Simulation summary

| crystal | symmetry | case | method | calculated band gap [eV] | lab value |
|---|---|---|---|---|---|
| ZrTiPd | P4/mmm | (101)-oriented surface, 12.2 Å film | r2SCAN meta-GGA | 0.0 | - |
| La₂Pd₆P | R3̄m | (0001)-oriented surface, 22.6 Å film | DFT (PBEsol) | 0.0 | - |
| GaAsO4 | C2221 | (110) surface, 10.0 Å film | HSE12s | 5.3 | - |
| Pd₅Ag | P4/mmm | (110)-oriented surface, 11.7 Å film | HISS | 0.0 | - |
| EuNiGe₃ | I4mm | - | r2SCAN meta-GGA | 0.0 | band gap = 0 eV (metallic, no gap) |
| Zr2Fe3Si | P63/mmc | (10-10) surface, 12.8 Å film | N12 | 0.0 | - |
| MgZn₅O₆ | C2/m | - | r2SCAN meta-GGA | 2.0 | - |
| L12 MnPd₃ | - | (111)-oriented surface, 6.7 Å film | DFT (PBEsol) | 0.0 | - |
| Sc₆N₅ | C2/m | (110)-oriented surface, 13.6 Å film | HSE06 hybrid DFT | 0.0 | - |
| In₄GaAs₂Sb₃ | I4̄m2 | (100)-oriented surface, 8.9 Å film | HSE06 hybrid DFT | 1.0 | - |
| BiSbS₃ | C2/m | atomically thin sheet, 1 layer | GW (G₀W₀@r2SCAN) | 2.6 | - |
| Cd₂Zn₃S₂Se₃ | Imm2 | (100)-oriented surface, 4.0 Å film | HISS | 3.4 | - |